[SCAN] CdZnTe2 in P3m1 (remark: doubtful: it includes the strain energy of another functional's geometry): formation energy = -0.46 eV/atom
[DFT-PBEsol] LiC in Fm3̄m: formation energy = 2.00 eV/atom [experimental value: Li2C2 (Immm): formation enthalpy -59.4 kJ/mol (give or take 0.022, at 298 K, from the heat of hydrolysis)]
[SevenNet-0 (machine-learned potential)] VCo₂Sn in Fm3̄m: formation energy = -0.11 eV/atom
[PBE+D3(BJ)] SnPtS₄ in P2/m: formation energy = -0.51 eV/atom
[DFT (LDA)] Hf₂CP in R3̄m: formation energy = -1.16 eV/atom
[DFT (LDA)] KLaTi₂O₆ in Amm2 (remark: doubtful): formation energy = -3.43 eV/atom
[DFT-PBEsol] LaFeO3 in Pm-3m: formation energy = -2.49 eV/atom [experimental value: LaFeO3 (Pnma): formation enthalpy -1351 kJ/mol (compiled experimental thermochemistry)]
[DFT-PBEsol] Cs₂ZrBr₃I₃ in R3m: formation energy = -1.66 eV/atom
[DFT-PBE] TiWRuAg in P4mm: formation energy = 0.04 eV/atom
[PET-OMat-S (machine-learned potential)] Al₃B₅N₈ in Imm2 (remark: doubtful: it includes the strain energy of another functional's geometry): formation energy = -0.84 eV/atom
[DFT-PBE] cubic barium stannate in Pm3̄m, initial structure: R3m (remark: doubtful: it includes the strain energy of another functional's geometry): formation energy = -2.11 eV/atom
[DFT-PBEsol] NbMnPb in P6̄2m: formation energy = 0.46 eV/atom
[AM05] ThNiPb in P6̄2m (remark: doubtful: it includes the strain energy of another functional's geometry): formation energy = -0.36 eV/atom
[AM05] Na₃As (sodium arsenide) in P6₃/mmc (remark: doubtful: it includes the strain energy of another functional's geometry): formation energy = -0.36 eV/atom [experimental value: formation enthalpy -205.02 kJ/mol (single crystal, 298.15 K)]
[r²SCAN+rVV10] Li₄CuMnO₄ in P2/m (remark: doubtful: it includes the strain energy of another functional's geometry): formation energy = -1.75 eV/atom
[DFT-PBE] LiScAs₂O₇ in C2: formation energy = -1.94 eV/atom
[vdW-DF] KLaHf2O6 in P4/mmm (remark: doubtful: it includes the strain energy of another functional's geometry): formation energy = -3.49 eV/atom
[DFT-PBEsol] Sc₂BiAlO₆ in R3: formation energy = -2.80 eV/atom
[TPSS] Ag₂CuIn in P4/mmm (remark: doubtful: it includes the strain energy of another functional's geometry): formation energy = 0.03 eV/atom
[DFT-PBE] B₂AsSb in R3m: formation energy = 0.25 eV/atom
[rev-vdW-DF2] PbMgSe2 in P3m1: formation energy = -0.82 eV/atom
[MACE-MPA-0 (machine-learned potential)] Sn₅Ge₃ in Cm, Cm ordering, 62% unlike pairs: formation energy = 0.04 eV/atom
[DFT (LDA)] WMo₃Se₂Te₆ in Imm2 (remark: doubtful: it includes the strain energy of another functional's geometry): formation energy = -0.28 eV/atom
[MACE-MPA-0 (machine-learned potential)] TbCdAs in P-6m2: formation energy = -0.51 eV/atom
[DFT (r2SCAN)] Al5N4As in I-4: formation energy = -1.19 eV/atom
[DFT-PBEsol] IrCu₂Al₃ in Fmm2: formation energy = -0.27 eV/atom
[MACE-MPA-0 (machine-learned potential)] CaPd₂P₂ in I4/mmm: formation energy = -0.85 eV/atom
[PET-OMAD-S (machine-learned potential)] GaAlN₂ in Cm: formation energy = -1.05 eV/atom
[PBE+U] Gd₂LaRu₈C₆ in Fmmm: formation energy = -0.04 eV/atom
[LAK] Co₄Pd₃Ni in Amm2 (remark: doubtful: it includes the strain energy of another functional's geometry): formation energy = 0.11 eV/atom
[DFT-PBE] VCo₈Ni₃Ga₄ in R3̄m: formation energy = -0.15 eV/atom
[DFT (LDA)] PbTi₂SnO₆ in P4/mmm (remark: doubtful: it includes the strain energy of another functional's geometry): formation energy = -2.62 eV/atom